formula, space group, method, remark, result, experimental value
U3SbO4, P4/mmm, r²SCAN, -, largest atomic moment 1.92 μB; magnetisation 0.59 T; size of the spin polarisation at Fermi level 100 %; lead of parallel spins over the best other order 55 meV per magnetic atom, -
thiospinel Ni2CoS4, Fd-3m, r²SCAN, -, largest atomic moment 1.89 μB; magnetisation 0.08 T; size of the spin polarisation at Fermi level 52 %, -
VZrRbF7, Cmcm, r2SCAN+U, -, largest atomic moment 2.27 μB; magnetisation 0.00 T; lead of parallel spins over the best other order -1 meV per magnetic atom, -
Ca2RhOsO6, P21/c, r²SCAN, -, largest atomic moment 1.23 μB; magnetisation 0.00 T; lead of parallel spins over the best other order -8.2 meV per magnetic atom, -
ferrous iodide, P-3m1, PBE, -, largest atomic moment 3.44 μB; magnetisation 0.00 T; size of the spin polarisation at Fermi level 0.0 %; lead of parallel spins over the best other order -2 meV per magnetic atom, ordered moment 3.7 μB (for Fe)
MnTiAs, Pnma, r²SCAN, -, largest atomic moment 2.83 μB; magnetisation 0.55 T; size of the spin polarisation at Fermi level 49 %; lead of parallel spins over the best other order 29.3 meV per magnetic atom, -
SrLaTiO4, C2/m, r²SCAN, -, largest atomic moment 0.62 μB; magnetisation 0.00 T; size of the spin polarisation at Fermi level 0.0 %; lead of parallel spins over the best other order -5 meV per magnetic atom, -
KGdPt5Cd2, R-3m, r²SCAN, -, largest atomic moment 7.07 μB; magnetisation 0.47 T; size of the spin polarisation at Fermi level 8 %; lead of parallel spins over the best other order 2 meV per magnetic atom, -
copper(II) sulfate, P-1, r²SCAN, -, largest atomic moment 0.71 μB; magnetisation 0.00 T; lead of parallel spins over the best other order -8 meV per magnetic atom, "CuSO4 (CuSO4 type, Pnma): ordered moment 0.8 μB (for Cu, neutron diffraction)"
YMnV2O6, Pmc21, r²SCAN, the magnetic order is undecided, largest atomic moment 4.08 μB; magnetisation 0.00 T; size of the spin polarisation at Fermi level 0.0 %, -
Co4Fe13Li3, I4/mcm, r²SCAN, -, largest atomic moment 2.96 μB; magnetisation 1.87 T; size of the spin polarisation at Fermi level 51 %; lead of parallel spins over the best other order 72 meV per magnetic atom, -
UPaCs2O6, Fm-3m, r2SCAN+U, the magnetic order is undecided, largest atomic moment 0.94 μB; magnetisation 0.07 T; lead of parallel spins over the best other order 0.0 meV per magnetic atom, -
NpCuPO, P4/nmm, r²SCAN, -, largest atomic moment 2.82 μB; magnetisation 0.00 T; size of the spin polarisation at Fermi level 0.0 %; lead of parallel spins over the best other order -11 meV per magnetic atom, -
Mn5Ge3N8, P1, r²SCAN, -, largest atomic moment 3.71 μB; magnetisation 0.00 T; lead of parallel spins over the best other order -182 meV per magnetic atom, -
Co9O, P-3m1, PBE, -, largest atomic moment 1.78 μB; magnetisation 1.39 T; size of the spin polarisation at Fermi level 58 %; lead of parallel spins over the best other order 15 meV per magnetic atom, -
Fe2SrO4, Pmna, r2SCAN+U, -, largest atomic moment 3.64 μB; magnetisation 0.00 T; lead of parallel spins over the best other order -295 meV per magnetic atom, -
Co2KF7, P2_1/c, r²SCAN, -, largest atomic moment 3.01 μB; magnetisation 0.00 T, -
MnCo2Ga2, P-3m1, PBE, -, largest atomic moment 2.89 μB; magnetisation 0.00 T; size of the spin polarisation at Fermi level 0.0 %; lead of parallel spins over the best other order -53 meV per magnetic atom, -
Fe2CaO5, C2/c, r²SCAN, -, largest atomic moment 3.24 μB; magnetisation 0.00 T; lead of parallel spins over the best other order -114 meV per magnetic atom, -
MnIr, I41/amd, r²SCAN, -, largest atomic moment 3.51 μB; magnetisation 0.00 T; size of the spin polarisation at Fermi level 0.0 %; lead of parallel spins over the best other order -420 meV per magnetic atom, -
Mg2EuCs2Te4, Ima2, PBE, -, largest atomic moment 6.88 μB; magnetisation 0.21 T; lead of parallel spins over the best other order 0.0 meV per magnetic atom, -
Li4FeAuCl8, Cmmm, r2SCAN+U, -, largest atomic moment 4.02 μB; magnetisation 0.00 T; lead of parallel spins over the best other order -10.7 meV per magnetic atom, -
V2TiO5, Cc, r2SCAN+U, -, largest atomic moment 1.51 μB; magnetisation 0.00 T; lead of parallel spins over the best other order -21.1 meV per magnetic atom, -
sodium tetrahydroxocuprate(II), P2_1/c, r²SCAN, -, largest atomic moment 0.66 μB; magnetisation 0.00 T; lead of parallel spins over the best other order -7 meV per magnetic atom, -